First-principles data

1. ceria (CeO2): r²SCAN E_form -3.7 eV/atom [observed: formation enthalpy -1088.7 kJ/mol (298 K)]
2. NiAs-type TiSe (P6_3/mmc): r²SCAN max. atomic moment 1.03 Bohr magnetons, volume magnetization μ0M 0.00 T, magnitude of the spin polarisation of the Fermi-level density of states 0.00 %, magnetic energy difference ΔE = E_other − EFM (lowest-energy other order) -60.9 meV per magnetic atom
3. ilmenite LiNbO3: r²SCAN V/N 11 A^3/atom [observed: volume 11.26 Å³/atom (diffraction)]
4. zircon-type PrCrO4: HSE (remark: 4f levels left out) calculated bandgap energy 2.3 eV
5. Co3Ni2 (R-3m): r²SCAN bulk modulus B0 218 GPa
6. (10-17)-oriented CaSn(BO3)2 surface (R-3): r²SCAN specific surface energy 1.1 J/m^2
7. perovskite SmMnO3: r²SCAN (remark: 4f moments left out) magnetization M 0.0 Bohr magnetons per atom
8. YCrN2 (Pnma): r²SCAN magnetization M 0.0 Bohr magnetons per atom
9. FeBe (Pm-3m), no spin: r²SCAN V/N 9 A^3/atom
10. L10 MnPd (P4/mmm): the RPA on formation and cohesion (on r2SCAN's orbitals) RPA cohesive energy 3.59 eV/atom
11. Mn5Ni8Sn3 (R-3m): r²SCAN shear modulus G 40 GPa, modulus of elasticity 109 GPa
12. (110)-oriented YFe3Al9 surface (C2/m): r²SCAN specific surface energy 1.6 J/m^2
13. ordered ZnTe0.5Se0.5 (R3m): HSE calculated lowest direct bandgap 1.55 eV, calculated SOC-corrected band gap 1.26 eV [observed: ZnTe0.5Se0.5 (alloy, F-43m): band gap 2.3 eV]
14. TiRh2Cu (P4/mmm): a learned potential, Reuss's bound at 300 K, on a structure that the potential relaxed and DFT didn't Reuss-averaged bulk modulus BR at 300 K (ML potential) 207.5 GPa
15. SrBeF4 (P2_1/c): diffusion Monte Carlo on cohesion (with LDA's fixed nodes, against r2SCAN+rVV10) ΔE_coh (DMC − DFT) -0.09 eV/atom
16. Mn3ZnC (Pm-3m): PBEsol+DMFT at 600 K with a fixed double counting, paramagnetic paramagnetic DMFT band gap 0.0 eV, largest instantaneous local magnetic moment along one axis from DMFT 3.09 Bohr magnetons, largest dynamically screened local magnetic moment along a single axis in the paramagnetic phase (DMFT) 2.71 Bohr magnetons
17. YNi3Si3 (I4/mmm): r²SCAN E_form -0.8 eV/atom
18. KPtBi2 (R3m): r²SCAN V/N 31 A^3/atom
19. Ti3GaC (Pm-3m): r²SCAN shear modulus G 105 GPa, modulus of elasticity 260 GPa
20. HfNbSn (I4/mmm): r²SCAN E_form -0.3 eV/atom
21. (111)-oriented VCo surface (Pm-3m): r²SCAN workfunction 3.6 eV
22. TmPd5As (P4/mmm): r²SCAN E_form -0.8 eV/atom
23. Gd3NSe3 (Pnma): r2SCAN+rVV10 E_form -2.1 eV/atom
24. V6O11 (P-1): HSE Young's modulus calculated with HSE06 252 GPa, modulus of rigidity from HSE06 98 GPa, bulk modulus of elasticity 202.7 GPa